Computed values

[LDA] InAlSb2 (P3m1): formation enthalpy = -0.10 eV per atom
[r2SCAN] monoclinic MgVO2 (C2/m), uniaxial [100] strain of +2%: net magnetic moment μ = 0.00 μB/atom
[r2SCAN+D3(BJ)] hexagonal NbPtMo2S8 (P-6m2): min. optical phonon freq. at Γ (imag. as negative) = 17.58 cm-1
[r2SCAN] rhombohedral CsErS2 (R-3m), (0001) in-plane biaxial strain of +2.4%: volume = 29.7 Å3/atom
[r2SCAN+D3(BJ)-ATM] NiAs-type MgTe (P63/mmc), +0.5% biaxial strain in the (0001) plane: min. optical phonon freq. at Γ (imag. as negative) = 94.96 cm-1, average ε∞ = 7.599, long-wavelength index of refraction (isotropic average) = 2.757, ne − no = 0.008
[r2SCAN+SOC] tetragonal BaAu2Si2 (I4/mmm): density of states within about 0.2 eV of the Fermi energy = 0.366 states/eV per atom
[PET-OMAD-S (machine-learned potential)] ω-Nb (P6/mmm), +3% uniaxial strain along [1-100]: volume = 18.0 Å3/atom [experimental value: unstrained Nb (Im-3m): volume 17.98 Å³/atom (diffraction)]
[r2SCAN] rhombohedral In4AlN2Sb3 (R3m): calculated bandgap = 0.00 eV